Computed values

Calculations on a 2D sheet of VNbS4 with revPBE yield a N(E) within ~0.2 eV of E_F of 0.453 states/eV per atom, a spin polarization near the Fermi level of -29.91 % and a maximum local spin moment of 0.905 μB.
Calculations on MoC in Cmcm (with the lattice vectors of MoB) with LAK yield a N(E) within ~0.2 eV of E_F of 0.419 states/eV per atom and an avg. Fermi velocity v_F of 5.838 10⁵ m/s.
With PBEsol, we obtain for rock-salt TiN in Fm-3m a N(E) within ~0.2 eV of E_F of 0.403 states/eV per atom and an avg. Fermi velocity v_F of 7.347 10⁵ m/s.
Calculations on VMoN2 in P3m1 with r²SCAN yield a N(E) within ~0.2 eV of E_F of 0.393 states/eV per atom.
Calculations on fcc Pd (biaxial ε_∥ = +2%, (001) plane) with PBE yield a N(E) within ~0.2 eV of E_F of 2.214 states/eV per atom, an avg. Fermi velocity v_F of 2.823 10⁵ m/s, a strain energy of 4.530 meV atom⁻¹ and a mean in-plane stress σ_∥ (positive = tensile) of 2.217 GPa.
In the lab, MnS (α, Fm-3m) shows an ordered moment of 5 μB (for Mn, low temperature, neutron diffraction). With WC, we obtain for MnS in P63/mmc (remark: not the ground state) a N(E) within ~0.2 eV of E_F of 0.701 states/eV per atom, an avg. Fermi velocity v_F of 3.378 10⁵ m/s, a spin polarization near the Fermi level of 15.60 % and a maximum local spin moment of 3.928 μB.
With LDA, we obtain for In2Ga2N3As in P3m1 (at 1 GPa) (remark: doubtful: the k-mesh, or the interpolation on it, may be too coarse) a N(E) within ~0.2 eV of E_F of 0.198 states/eV per atom.
Calculations on WVS4 in P-6m2 (biaxial ε_∥ = -1.5%, (10-10) plane) with PBE+D3(BJ) yield a N(E) within ~0.2 eV of E_F of 0.342 states/eV per atom, a spin polarization near the Fermi level of -33.48 %, a maximum local spin moment of 0.549 μB, a strain energy of 3.645 meV atom⁻¹ and a mean in-plane stress σ_∥ (positive = tensile) of -2.395 GPa.
Calculations on TaWMoSi6 in Cm with PBE yield a N(E) within ~0.2 eV of E_F of 0.253 states/eV per atom.
Calculations on NbSbBr in P-6m2 (+0.5% biaxial strain in the (0001) plane) with LDA yield a N(E) within ~0.2 eV of E_F of 0.694 states/eV per atom.
Calculations on PbSnBi2 in R3m with PBE+D3(BJ) yield a N(E) within ~0.2 eV of E_F of 0.343 states/eV per atom and an avg. Fermi velocity v_F of 3.440 10⁵ m/s.
Calculations on PbGe2SnTe5 in P3m1 (under 2 GPa pressure) with r2SCAN+rVV10 (remark: doubtful) yield a N(E) within ~0.2 eV of E_F of 0.386 states/eV per atom.
Calculations on AgAu4Pd in P-6m2 with BLYP yield a N(E) within ~0.2 eV of E_F of 0.324 states/eV per atom.
Calculations on TiMoC in P3m1 with TPSS yield a N(E) within ~0.2 eV of E_F of 0.564 states/eV per atom and an avg. Fermi velocity v_F of 2.061 10⁵ m/s.
Calculations on BAlSb2 in R3m (biaxial ε_∥ = +1%, (0001) plane) with vdW-DF-C09 (remark: doubtful: the average over energy may be far from the value at the Fermi level itself, and can even change the other way) yield a N(E) within ~0.2 eV of E_F of 0.033 states/eV per atom.
Calculations on ZrNbCN in P4/mmm with r2SCAN+rVV10 yield a N(E) within ~0.2 eV of E_F of 0.346 states/eV per atom and an avg. Fermi velocity v_F of 8.212 10⁵ m/s.
Calculations on dyscrasite (Ag3Sb) in Pmm2 with r²SCAN yield a N(E) within ~0.2 eV of E_F of 0.283 states/eV per atom and an avg. Fermi velocity v_F of 9.384 10⁵ m/s.
With PBE, we obtain for BaNi2As2 in C2/m (+2.4% biaxial strain in the (001) plane) a N(E) within ~0.2 eV of E_F of 0.714 states/eV per atom.
Calculations on NaCl-type SnP with r²SCAN yield a N(E) within ~0.2 eV of E_F of 0.310 states/eV per atom.
Experiment gives Co (Fm-3m) a Young's modulus of 199.7 GPa (β (fcc), 298 K) and a C11 of 225 GPa (298 K). Experiment gives Co (hcp, P63/mmc) a shear modulus of 75.8 GPa. Calculations on Co in Fm-3m with PBEsol yield a N(E) within ~0.2 eV of E_F of 1.141 states/eV per atom, an avg. Fermi velocity v_F of 3.790 10⁵ m/s, a spin polarization near the Fermi level of -73.21 %, a G_H of 115.2 GPa, an aggregate Young's modulus Y (VRH) of 297.4 GPa and a C11 of 328.4 GPa.
With PBEsol, we obtain for CoNiO2 in R-3m (+2.4% biaxial strain in the (11-20) plane) a N(E) within ~0.2 eV of E_F of 0.646 states/eV per atom, an avg. Fermi velocity v_F of 1.351 10⁵ m/s, a spin polarization near the Fermi level of -97.56 % and a maximum local spin moment of 2.377 μB.
Calculations on Ru2Co in P-3m1 with PBE yield a N(E) within ~0.2 eV of E_F of 1.478 states/eV per atom, an avg. Fermi velocity v_F of 3.728 10⁵ m/s, a spin polarization near the Fermi level of -4.64 %, a maximum local spin moment of 1.266 μB, an orientationally averaged unscreened plasma frequency of 7.813 eV and a free-carrier plasma energy in the ab plane of 8.293 eV.
With PBEsol, we obtain for Ta in Fm-3m a N(E) within ~0.2 eV of E_F of 1.228 states/eV per atom and an avg. Fermi velocity v_F of 5.569 10⁵ m/s.
Calculations on Li2AuNbO4 in P-6m2 with PBE yield a N(E) within ~0.2 eV of E_F of 0.223 states/eV per atom.
Calculations on CsCl-type RuSi in Pm-3m (uniaxially strained by -4.5% along [001], zero transverse strain) with RPBE (remark: doubtful) yield a N(E) within ~0.2 eV of E_F of 0.122 states/eV per atom.
Calculations on Sb4Bi3I3 in C2/m with AM05 yield a N(E) within ~0.2 eV of E_F of 0.620 states/eV per atom.
Measurements on unstrained Mn3Ga (D0_19, P63/mmc) find an ordered moment of 2.4 μB (for Mn). Calculations on hexagonal Mn3Ga (with the lattice vectors of Mn3Sn) with PBEsol yield a N(E) within ~0.2 eV of E_F of 1.245 states/eV per atom, a spin polarization near the Fermi level of 13.19 % and a maximum local spin moment of 2.697 μB.
Calculations on TiMoS4 in Pm (with the lattice vectors of WMoS4) with optB88-vdW yield a N(E) within ~0.2 eV of E_F of 0.567 states/eV per atom.
With r²SCAN, we obtain for Ti2Mo2C3 in R3m a N(E) within ~0.2 eV of E_F of 0.522 states/eV per atom.
With optB88-vdW, we obtain for ordered HgS0.4Se0.2Te0.4 in I4mm a N(E) within ~0.2 eV of E_F of 0.500 states/eV per atom.
Calculations on Ti3Mn3Sn2 in P-6m2 (+1% strain applied along the [0001] axis) with PBE (remark: doubtful) yield a N(E) within ~0.2 eV of E_F of 1.225 states/eV per atom, a spin polarization near the Fermi level of -25.38 %, a maximum local spin moment of 2.781 μB, a strain energy of 0.811 meV atom⁻¹ and a uniaxial stress (tension positive) of 1.286 GPa.
Calculations on ordered Co2Si0.5Ge0.5 in P-6m2 with PW91 yield a N(E) within ~0.2 eV of E_F of 0.994 states/eV per atom.